In experiments on VYO4 (I41/amd), the bulk modulus is 138 GPa. According to DFT (r2SCAN), wakefieldite (VYO<sub>4</sub>) has a B<sub>0</sub> of 141 GPa.
According to vdW-DF3-opt2, the Ba-Mg-Cu-Bi compound Ba<sub>3</sub>Mg<sub>2</sub>Cu<sub>2</sub>Bi<sub>4</sub> [P-3m1] has a B<sub>0</sub> of 39 GPa.
According to PET-OMat-S (machine-learned potential), vanadium nickel selenide (VNi<sub>3</sub>Se<sub>4</sub>) [Imm2] has a B<sub>0</sub> of 40 GPa.
At the GFN1-xTB (tight binding) level, the Zr-Rh compound ZrRh<sub>8</sub> [I4/mmm] shows a B<sub>0</sub> of 161 GPa.
At the DFT (r2SCAN) level, PdAu4 [Immm] shows a B<sub>0</sub> of 158 GPa.
According to SevenNet-0 (machine-learned potential), the Ni-Zn-Bi compound Ni<sub>9</sub>ZnBi<sub>2</sub> [P4/mmm] (lattice fixed to that of Ni<sub>9</sub>ZnSb<sub>2</sub>) has a B<sub>0</sub> of 192 GPa.
According to DFT-PBEsol, Ca2HfS4 [Pbam] has a B<sub>0</sub> of 63 GPa.
At the PET-MAD-S 1.6 (machine-learned potential) level, Zn<sub>4</sub>SSe<sub>2</sub>Te [Pmm2] shows a B<sub>0</sub> of 59 GPa.
At the DFT (r2SCAN) level, the Pt-Ni-Mg compound Pt<sub>3</sub>Ni<sub>3</sub>Mg<sub>2</sub> [Pmmm] (lattice fixed to that of Pt<sub>3</sub>Ni<sub>3</sub>Zn<sub>2</sub>) shows a B<sub>0</sub> of 209 GPa.
At the SevenNet-l3i5 (machine-learned potential) level, the Ti-Mo compound Ti<sub>2</sub>Mo<sub>5</sub> [I4/mmm] shows a B<sub>0</sub> of 202 GPa.
According to PET-OMat-S (machine-learned potential), Heusler SnCo<sub>2</sub>V has a B<sub>0</sub> of 171 GPa.
At the DFT-PBEsol level, BeHgZn3Se5 [Imm2] shows a B<sub>0</sub> of 65 GPa.
At the MACE-MPA-0 (machine-learned potential) level, MgAgPS<sub>2</sub>O<sub>2</sub> [C2] shows a B<sub>0</sub> of 31 GPa.
At the SevenNet-0 (machine-learned potential) level, the Ti-Mo-Ru compound Ti<sub>3</sub>MoRu<sub>2</sub> [P4/mmm] shows a B<sub>0</sub> of 200 GPa.
According to DFT (r2SCAN), the Ta-W compound TaW<sub>7</sub> [Cmmm] has a B<sub>0</sub> of 305 GPa.
At the GAM level, Ga<sub>2</sub>In<sub>4</sub>Sb<sub>3</sub>As<sub>3</sub> [P-4m2] shows a B<sub>0</sub> of 37 GPa.
According to MACE-MPA-0 (machine-learned potential), AgAu3In4O8 [Imm2] has a B<sub>0</sub> of 105 GPa.
At the PET-MAD-S 1.6 (machine-learned potential) level, CaIn2Sb [P4/mmm] shows a B<sub>0</sub> of 39 GPa.
Experiment gives WB2 (P63/mmc) a bulk modulus of 349 GPa (powder, ultrasonic). According to DFT (r2SCAN), AlB2-type WB2 [P6/mmm] has a B<sub>0</sub> of 347 GPa.
At the MACE-MPA-0 (machine-learned potential) level, zinc hafnium niobium carbide (ZnHfNbC) [P2/m] shows a B<sub>0</sub> of 124 GPa.
At the DFT-PBEsol level, RbCN [Pmmn] shows a B<sub>0</sub> of 15 GPa.
At the hybrid DFT (HSE06) level, the V-Sn-Pb compound V<sub>6</sub>SnPb [Pm-3] shows a B<sub>0</sub> of 182 GPa.
According to PET-OMat-S (machine-learned potential), HfWSi<sub>3</sub>C<sub>5</sub> [P3m1] has a B<sub>0</sub> of 185 GPa.
According to DFT-PBEsol, Ni5CuAl4 [P4/mmm] has a B<sub>0</sub> of 178 GPa.
According to MACE-MPA-0 (machine-learned potential), TiZnGeO<sub>5</sub> [C2/c] has a B<sub>0</sub> of 135 GPa.
According to DFT (r2SCAN), LiCu8 [I4/mmm] has a B<sub>0</sub> of 135 GPa.
Experiment gives BaSnO3 (cubic perovskite, Pm-3m) a bulk modulus of 178 GPa (powder, high-pressure x-ray diffraction). According to vdW-DF2, cubic BaSnO3 [Pm-3m] (at 2 GPa) has a B<sub>0</sub> of 128 GPa.
According to rVV10, C<sub>24</sub>H<sub>15</sub>BiF<sub>6</sub>O<sub>8</sub>S<sub>8</sub> [P-1] has a B<sub>0</sub> of 25 GPa.
According to DFT (r2SCAN), the Mg-Ta-Ni-Pd compound Mg<sub>4</sub>Ta<sub>2</sub>Ni<sub>3</sub>Pd<sub>3</sub> [P4/mmm] (lattice fixed to that of Mg<sub>4</sub>Ta<sub>2</sub>Pd<sub>3</sub>Pt<sub>3</sub>) has a B<sub>0</sub> of 85 GPa.
According to DFT-PBEsol, titanium molybdenum carbide (Ti<sub>3</sub>MoC<sub>4</sub>) [R-3m] has a B<sub>0</sub> of 292 GPa.
According to DFT (r2SCAN), RhCo3N [Pm-3m] has a B<sub>0</sub> of 244 GPa.
According to DFT (r2SCAN), the Y-Au-Pd compound YAuPd<sub>4</sub> [F-43m] has a B<sub>0</sub> of 148 GPa.